rhombohedral ordered Sc0.5In0.5N (R-3m), under 3 GPa
functional: PBEsol
atomic volume: 12 Å³/atom

Ga5AlP2As4 (R3)
functional: GFN1-xTB (tight binding)
remark: without LO-TO splitting
highest-frequency Γ mode without LO–TO splitting: 361 cm⁻¹

tetragonal ordered Ta0.5Nb0.5Al3 (P4/mmm)
functional: PET-OMat-S (machine-learned potential)
E_f: 0.1 eV atom⁻¹

cubic CmCo2 (Fd-3m), using the crystal lattice of CmPt2
functional: r²SCAN
min. optical phonon freq. at Γ (imag. as negative): -66.89 cm⁻¹

rhombohedral TeSe2 (R-3m)
functional: revM06
remark: doubtful
calculated lowest direct band-gap energy E_dir: 1.443 eV

hexagonal MgBa2Cl6 (P-62m)
functional: PBEsol
atomic volume: 24 Å³/atom

monoclinic In3Tl2Cl2Br3 (Cm)
functional: r2SCAN+rVV10
atomic volume: 34 Å³/atom

tetragonal AuTiZr2 (P4/mmm), +0.8% isotropic strain within the (100) plane
functional: optB86b-vdW
atomic volume: 20 Å³/atom

monoclinic Rb3Cs3H3BrCl2 (Cm)
functional: PET-MAD-S 1.6 (machine-learned potential)
polycrystalline transverse sound velocity: 1.487 km s⁻¹
Debye temperature from elastic wave velocities: 149.6 K

trigonal BaSbAsO6 (P312), under 4 GPa
functional: LDA
remark: without LO-TO splitting
highest-frequency Γ mode without LO–TO splitting: 709 cm⁻¹

K4InI3Br2 (C2/m)
functional: PET-MAD-S 1.6+D3(BJ) (machine-learned potential)
atomic volume: 40 Å³/atom

monoclinic ordered Ba0.5Sr0.5MoO4 (Pm)
functional: PBE0
calculated electronic band gap: 6.4 eV
expt.: Ba0.5Sr0.5MoO4 (alloy, I41/a): band gap = 4.71 eV (nanostructure, UV-visible absorption)